Simulation summary

DFT-r2SCAN gives TiNbCu2 (space group P4/mmm) a density of 7.750 g/cm³, a mean distance to the nearest neighbour of 2.712 Å, a lattice constant a of 3.835 Å, a lattice constant c of 3.901 Å and a mean distance from the Cu site to its 12 nearest neighbours of 2.728 Å.
DFT-r2SCAN gives In2IrLi (space group No. 225) a density of 10.47 g/cm³, a mean distance to the nearest neighbour of 2.806 Å, a lattice constant a of 6.480 Å and a mean distance from the Li site to its 8 nearest neighbours of 2.806 Å. In experiments on In2IrLi (Fm-3m), a = 6.464 Å (diffraction).
DFT-r2SCAN gives CuGaSe2 (space group No. 84) a density of 4.395 g/cm³, a mean distance to the nearest neighbour of 2.308 Å, a lattice constant a of 5.906 Å, a lattice constant c of 6.309 Å and a mean distance from the Cu site to its 2 nearest neighbours of 2.261 Å. As measured, CuGaSe2 (chalcopyrite, I-42d) has a density of 5.56 g/cm³.
DFT-PBEsol predicts that HgPbSe3Sn (space group No. 156) has a density of 8.193 g/cm³, a mean distance to the nearest neighbour of 2.928 Å, a lattice constant a of 4.204 Å, a lattice constant c of 10.11 Å and a mean distance from the Hg site to its 6 nearest neighbours of 2.885 Å.
DFT-r2SCAN predicts that CdPt5 (space group No. 123) has a density of 19.04 g/cm³, a mean distance to the nearest neighbour of 2.792 Å, a lattice constant a of 2.816 Å, a lattice constant c of 11.96 Å and a mean distance from the Cd site to its 12 nearest neighbours of 2.855 Å.
DFT-r2SCAN gives C2HfNb (space group No. 160) a density of 10.11 g/cm³, a mean distance to the nearest neighbour of 2.266 Å, a lattice constant a of 3.182 Å, a lattice constant c of 16.59 Å and a mean distance from the Hf site to its 6 nearest neighbours of 2.312 Å.
DFT-r2SCAN gives PdCu4As (space group F-43m) a density of 9.149 g/cm³, a mean distance to the nearest neighbour of 2.544 Å, a lattice constant a of 6.813 Å and a mean distance from the As site to its 16 nearest neighbours of 2.856 Å.
DFT-PBEsol gives B2CoFe (space group No. 44) a density of 6.859 g/cm³, a mean distance to the nearest neighbour of 1.849 Å, a lattice constant a of 2.737 Å, a lattice constant b of 4.621 Å, a lattice constant c of 5.221 Å and a mean distance from the Co site to its 6 nearest neighbours of 2.029 Å.
DFT-PBEsol predicts that GaIr2Mg (space group No. 123) has a density of 14.24 g/cm³, a mean distance to the nearest neighbour of 2.627 Å, a lattice constant a of 4.280 Å, a lattice constant c of 3.046 Å and a mean distance from the Ir site to its 12 nearest neighbours of 2.760 Å.
DFT-r2SCAN gives YZn3InO6 (space group R3m) a density of 5.643 g/cm³, a mean distance to the nearest neighbour of 2.012 Å, a lattice constant a of 3.470 Å, a lattice constant c of 41.98 Å and a mean distance from the Y site to its 5 nearest neighbours of 2.130 Å.
DFT-PBEsol predicts that AsCs3O4 (space group No. 173) has a density of 3.865 g/cm³, a mean distance to the nearest neighbour of 2.122 Å and a mean distance from the Cs site to its 3 nearest neighbours of 2.920 Å.
DFT-r2SCAN predicts that Ba2O6TiZr (space group No. 225) has a density of 6.162 g/cm³, a mean distance to the nearest neighbour of 2.181 Å, a lattice constant a of 8.190 Å, a mean distance from Ti to its 6 nearest neighbours of 1.988 Å and a mean distance from Zr to its 6 nearest neighbours of 2.108 Å.
DFT-r2SCAN predicts that Bi2GaIn (space group No. 156) has a density of 7.082 g/cm³, a mean distance to the nearest neighbour of 2.816 Å, a lattice constant a of 4.649 Å, a lattice constant c of 22.64 Å and a mean distance from the Bi site to its 4 nearest neighbours of 2.843 Å.
DFT-PBEsol gives MgZnCd3Te5 (space group P1) a density of 5.417 g/cm³, a mean distance to the nearest neighbour of 2.715 Å, a lattice constant a of 6.398 Å, a lattice constant b of 7.819 Å, a lattice constant c of 7.834 Å and a mean distance from Zn to its 4 nearest neighbours of 2.637 Å.
DFT-r2SCAN gives Cu4Ga2ScZr (space group No. 187) a density of 7.271 g/cm³, a mean distance to the nearest neighbour of 2.555 Å, a lattice constant a of 4.178 Å, a lattice constant c of 8.003 Å and a mean distance from the Cu site to its 11 nearest neighbours of 2.676 Å.
DFT-r2SCAN gives BiCa3I2MgP (space group No. 6) a density of 4.121 g/cm³, a mean distance to the nearest neighbour of 2.899 Å, a lattice constant a of 7.678 Å, a lattice constant b of 4.392 Å, a lattice constant c of 7.823 Å and a β of the conventional cell of 102.8 °.
DFT-HSE06 predicts that Ga4Te3Se3 (space group P1) has a density of 5.120 g/cm³, a mean distance to the nearest neighbour of 2.456 Å, a lattice constant a of 7.041 Å, a lattice constant b of 7.057 Å, a lattice constant c of 7.064 Å and a mean distance from Se to its 2 nearest neighbours of 2.399 Å.
DFT-r2SCAN predicts that Co4Ge4LuSr (space group No. 65) has a density of 8.192 g/cm³, a mean distance to the nearest neighbour of 2.471 Å, a lattice constant a of 5.588 Å, a lattice constant b of 10.22 Å, a lattice constant c of 5.601 Å and a mean distance from Lu to its 16 nearest neighbours of 3.159 Å.
DFT-r2SCAN gives TiSe2 (space group P42/mnm) a density of 5.008 g/cm³, a mean distance to the nearest neighbour of 2.492 Å, a lattice constant a of 6.184 Å, a lattice constant c of 3.568 Å and a mean distance from the Se site to its 3 nearest neighbours of 2.539 Å. Experimentally, TiSe2 (hexagonal, P-3m1) has a density of 5.26 g/cm³.
DFT-r2SCAN gives Ge3In2La2Si (space group No. 156) a density of 6.325 g/cm³, a mean distance to the nearest neighbour of 2.777 Å, a lattice constant a of 4.394 Å, a lattice constant c of 11.83 Å, a mean distance from Si to its 3 nearest neighbours of 2.547 Å and a mean distance from Ge to its 3 nearest neighbours of 2.641 Å.
DFT-r2SCAN gives Ti2Ge (space group P-62m) a density of 5.736 g/cm³, a mean distance to the nearest neighbour of 2.611 Å, a lattice constant a of 6.929 Å, a lattice constant c of 3.517 Å and a mean distance from the Ti site to its first shell of neighbours of 2.925 Å.
DFT-r2SCAN gives RbZnP (space group P-6m2) a density of 3.858 g/cm³, a mean distance to the nearest neighbour of 2.768 Å, a lattice constant a of 4.076 Å, a lattice constant c of 5.440 Å and a mean distance from the Rb site to its 12 nearest neighbours of 3.597 Å.
DFT-r2SCAN gives Ti3WAl4 (space group C2) a density of 5.738 g/cm³, a mean distance to the nearest neighbour of 2.670 Å, a lattice constant a of 9.301 Å, a lattice constant b of 4.972 Å, a lattice constant c of 5.660 Å and a β of the conventional cell of 105.7 °.
DFT-r2SCAN gives GaLiO6Sn2 (space group No. 146) a density of 6.264 g/cm³, a mean distance to the nearest neighbour of 1.971 Å, a lattice constant a of 5.179 Å, a lattice constant c of 14.04 Å and a mean distance from the Ga site to its 6 nearest neighbours of 2.002 Å.